First-principles data

| Formula | Space group | System | Method | Remark | Result | experiment |
|---|---|---|---|---|---|---|
| SrTa2O6 | Pbam | - | HSE06 | - | density 7.513 g/cc; average nearest-neighbour interatomic distance 1.988 Å; a 5.792 Å; lattice constant b 10.75 Å; c 3.874 Å; mean interatomic distance between strontium and its 10 nearest neighbouring atoms 2.789 Å | - |
| tetragonal Co2IrNb | P4/mmm | - | PET-OMat-S (machine-learned potential) | without LO-TO splitting | highest optical phonon frequency at Γ 227 1/cm | - |
| monoclinic MoTa4 | C2/m | - | PBEsol | - | V/N 17.1 Å³ per atom | - |
| HfWGaC | P-3m1 | - | AM05 | - | formation enthalpy -0.41 eV per atom | - |
| tetragonal ZnFr2F5 | P4/mmm | - | r2SCAN | - | a 6.588 Å; c 4.180 Å; density 5.550 g/cc; average nearest-neighbour interatomic distance 2.235 Å; min. Fr–1NN distance 3.160 Å; longest Fr bond length in the first coordination shell 3.294 Å | - |
| PbSi3CGe3 | Amm2 | - | PET-OMAD-S (machine-learned potential) | - | compression modulus 74 GPa | - |
| trigonal Cu3RbSSe | P3m1 | - | HSE06 | - | computed E_gap 2.69 eV | - |
| Mg2SSe | R-3m | - | LDA | - | V/N 18.2 Å³ per atom | - |
| triclinic Zn2AgI5 | P1 | - | AM05+U | - | electron band mass 0.33 m_e | - |
| monoclinic Ru2CaS5O | Cm | - | PBEsol | - | mean interatomic distance between oxygen and its 2 nearest neighbouring atoms 2.019 Å; mean interatomic distance between sulfur and its 2 nearest neighbouring atoms 2.280 Å | - |
| trigonal Ga6N2P3As | P3m1 | +1% biaxial strain in the (0001) plane | HSE06 | - | V/N 17.9 Å³ per atom | - |
| hexagonal LiCsSe | P-6m2 | - | r2SCAN | doubtful | hole effective mass mh* harmonically averaged over directions 1.199 m_e | - |
| tetragonal Cu8Ir | I4/mmm | - | PBEsol | - | compression modulus 187 GPa | - |
| LuH2I | R-3m | - | optPBE-vdW | without LO-TO splitting | highest optical phonon frequency at Γ 1190 1/cm | - |
| cubic CaBa2SeO6 | Fm-3m | - | PBEsol | - | formation enthalpy -2.32 eV per atom | - |
| tetragonal Li2GeMoN4 | I-4 | - | r2SCAN+rVV10 | - | V/N 11.7 Å³ per atom | - |
| orthorhombic NiTiGe | Pnma | +1% uniaxial strain along [010] | r2SCAN | - | a 6.208 Å; lattice constant b 3.762 Å; c 7.069 Å; density 7.209 g/cc; average nearest-neighbour interatomic distance 2.443 Å; min. Ge–1NN distance 2.359 Å | NiTiGe (Pnma): a = 6.244, b = 3.747, c = 7.147 Å (powder, experimental cell quoted from ICSD 53862, on the paper's own axes); unstrained NiTiGe (NiTiSi type, Pnma): density 7.11 g/cm³ (293 K, X-ray density, X-ray diffraction) |
| rhombohedral Al2GaInN4 | R-3m | -1% biaxial strain in the (0001) plane | r2SCAN | - | a 2.969 Å; c 29.75 Å; density 6.461 g/cc; average nearest-neighbour interatomic distance 2.082 Å; min. N–1NN distance 2.041 Å; longest N bond length in the first coordination shell 2.259 Å | - |
| trigonal Ge3N4 | P31c | +3.6% biaxial strain in the (11-20) plane | r2SCAN | without LO-TO splitting | highest optical phonon frequency at Γ 856 1/cm | unstrained Ge3N4 (Fd-3m): highest zone-centre phonon 854 cm⁻¹ (polycrystal, Raman) |
| WRu3 | Pmmn | - | PBEsol | - | isotropic aggregate VS 3.535 km/s; Debye characteristic temperature from elastic data 487.4 K | - |
| monoclinic SiTe2 | C2/c | - | r2SCAN+D3(BJ) | - | computed E_gap 0.52 eV | - |
| tetragonal Al2InN3 | I-4m2 | -3% uniaxial strain along [110] | HSE06 | - | computed direct gap Eg,dir 2.884 eV | - |
| Sc6CuAuIn4 | I4/mmm | - | HSE12 | - | D(E) averaged from about 0.4 eV below to about 0.4 eV above EF 0.394 states/eV per atom; E_mix (ref. Sc3AuIn2 and Sc3CuIn2, both P4/mmm) -4.922 meV per atom | - |
| trigonal ZrHfN | P3m1 | - | HSE06 | - | computed E_gap 0.00 eV | - |